Q: What does HSE06+D3 give for Cd3Zn2TeSe4 (P1, no. 1)?
A: The calculated band gap is 1.81 eV.

Task: estimate the r2SCAN result for bismuth copper oxyselenide (P4/nmm, no. 129).
Answer: rigidity modulus 33 GPa and elastic modulus (E) 88 GPa
Measurements on BiCuOSe (P4/nmm) find a Young's modulus of 78.8 GPa (powder, 300 K).

Q: What does r2SCAN give for the (1-10) BaAl2SiS6 surface (P1, no. 1)?
A: The surface energy is 0.60 J/m^2.

Q: What does r2SCAN+rVV10 give for NiZr2Te4 (Cm, no. 8)?
A: The E_form is -0.88 eV atom⁻¹.

Task: estimate the r2SCAN result for orthorhombic gadolinium aluminate.
Answer: mass per unit volume 7.44 g/cm3, ΔE vs. competing phases -19 meV per atom and energy of cohesion 6.81 eV atom⁻¹
As measured, GdAlO3 (Pnma) has a density of 7.44 g/cm³ (perovskite).

Q: What does r2SCAN give for Ru4Pt3 (R-3m, no. 166)?
A: The magnetic moment is 0.00 Bohr magnetons per atom.

Q: What does r2SCAN give for anti-K2NiF4-type Ba4Sb2O?
A: The mass per unit volume is 5.26 g/cm3, the ΔE vs. competing phases is -56 meV per atom and the energy of cohesion is 4.08 eV atom⁻¹.

Task: estimate the r2SCANh result for Zn2Sn2SbAs3 (C2, no. 5).
Answer: E_form -0.23 eV atom⁻¹